ordered SnSe0.25S0.75 in Pm by rev-vdW-DF2 -> a 4.374 angstrom, unit-cell edge length b 4.065 angstrom, c-axis length 11.38 angstrom, mass density 5.331 g cm⁻³, average distance from each atom to its closest neighbor 2.673 angstrom, conventional unit-cell parameter β 90.10 degrees
CoFeTaSc in P4mm by LDA (remark: doubtful: it includes the strain energy of another functional's geometry) -> formation energy -0.28 eV atom⁻¹
Hf4C3N in R-3m, (11-20) face, t_film = 4.9 Å by PBE -> surface energy γ 3.60 J/m^2
SnBaO2 in P21/c, (010) face, t_film = 16.4 Å by HSE06@PBE -> ionization potential 3.96 eV
Rh2LiAs in Fm-3m, (110) face, t_film = 6.2 Å by SevenNet-0 (machine-learned potential) -> surface energy γ 1.12 J/m^2
GaNaSe2 in I4/mcm, (101) face, t_film = 7.4 Å by PBE -> average distance from each atom to its closest neighbor 2.530 angstrom, z_max − z_min of the slab's atomic positions 6.314 angstrom, minimum interatomic distance 2.276 angstrom
WNbSSe3 in P3m1 by GFN1-xTB (tight binding) -> density of electronic states g(E) within roughly 0.4 eV on either side of the Fermi level 0.562 states/eV per atom
MgO in Pm-3n, (001) surface, 9.4 Å film by HSEsol -> calculated minimum direct band gap 1.810 eV [experiment: bulk MgO (Fm-3m): band gap = 7.8 eV]
SnMg in Pmmn by MACE-MPA-0 (machine-learned potential) -> formation energy -0.09 eV atom⁻¹
Bi3AuGa2 in P6/mmm, (11-20) face, t_film = 10.9 Å by PBE -> vacuum work function 4.13 eV
MgAl, (11-20) film, about 9 Å thick ({110} on the underlying cubic axes), with Zn for the outermost Mg by LDA -> vacuum work function 4.48 eV
corundum-type In2O3 by r2SCAN -> calculated band gap E_g 1.80 eV [experiment: optical gap = 3.7 eV (corundum (α))]
Si3C in R-3m by PBEsol -> density of electronic states g(E) within roughly 0.4 eV on either side of the Fermi level 0.230 states/eV per atom
Cd3Au in Pm-3m, Pt_Au defect, 1 of 8 replaced by PBEsol -> density of electronic states g(E) within roughly 0.4 eV on either side of the Fermi level 0.246 states/eV per atom
PdPtSi2 in P21/m, (010) face, t_film = 5.3 Å by vdW-DF-cx (remark: doubtful: it includes the strain energy of another functional's geometry) -> surface energy γ 1.91 J/m^2
NbTiO4, (100)-cut slab, film thickness ca. 10 Å, Miller indices {110} in the underlying tetragonal lattice, Se substitution at the outermost O positions by r2SCAN -> density of electronic states g(E) within roughly 0.2 eV on either side of the Fermi level 0.356 states/eV per atom, spin polarization P close to the Fermi level 50.97 %, maximum spin magnetic moment on a single atom 0.759 μ_B